| Formula | Symmetry | System | Method | Remark | Result | lab value |
|---|---|---|---|---|---|---|
| baddeleyite-type NbNO | P21/c | Cl substituting for O, 1 in 8 | DFT (PBE) | - | theoretical widest gap near the Fermi level 1.497 eV; theoretical gap between filled and empty levels 0.000 eV | NbNO (P21/c): band gap 2.1 eV (film) |
| trigonal Cs3Sb2Cl9 | P321 | - | DFT (PBE) | - | theoretical widest gap near the Fermi level 2.225 eV; theoretical gap between filled and empty levels 2.225 eV | optical gap 2.86 eV (single crystal, 295 K, UV-vis absorption edge) |
| SnGeO4 | Cmmm | neutral Sn vacancy, 24-atom cell | hybrid DFT (HSE06) | doubtful | theoretical widest gap near the Fermi level 1.455 eV; net spin moment of the cell 4 μB | - |
| Si6GeC5 | P31m | - | DFT (PBEsol) | - | theoretical widest gap near the Fermi level 1.429 eV; theoretical gap between filled and empty levels 1.429 eV | - |
| Sn2SiGeO8 | Immm | - | DFT-LDA | - | theoretical widest gap near the Fermi level 0.819 eV; theoretical gap between filled and empty levels 0.819 eV | - |
| InGa2Se3 | P3m1 | - | PBE+D3(BJ) | - | theoretical widest gap near the Fermi level 0.511 eV; theoretical gap between filled and empty levels 0.511 eV | - |
| LiAlS2 | P3m1 | neutral Li self-interstitial, 36-atom cell | DFT (PBEsol) | - | theoretical widest gap near the Fermi level 1.561 eV; theoretical gap between filled and empty levels 0.000 eV | - |
| Rb2NiTe2 | C2/m | - | hybrid DFT (HSE06) | - | theoretical widest gap near the Fermi level 1.368 eV; theoretical gap between filled and empty levels 1.368 eV | - |
| MnSe | R-3m | - | DFT-LDA | - | theoretical widest gap near the Fermi level 0.460 eV; theoretical gap between filled and empty levels 0.460 eV | MnSe (NaCl type, Fm-3m): band gap 2.5 eV |
| Fe2P-type BaI2 | - | Te atom occupying an I lattice site (11-fold site), 8.33% Te | PBE0 | doubtful | theoretical widest gap near the Fermi level 2.151 eV | - |
| ZnAlInSe4 | I-4 | Cl substituting for Se, 1 in 20 | B3LYP | - | theoretical widest gap near the Fermi level 1.296 eV; theoretical gap between filled and empty levels 1.144 eV; net spin moment of the cell 1 μB; largest spin moment on one atom 0.250 μB | - |
| HfZrO4 | Cmmm | neutral O vacancy (next to 1 Hf and 2 Zr), 24-atom cell | RPBE | - | theoretical widest gap near the Fermi level 2.568 eV; theoretical gap between filled and empty levels 0.777 eV | - |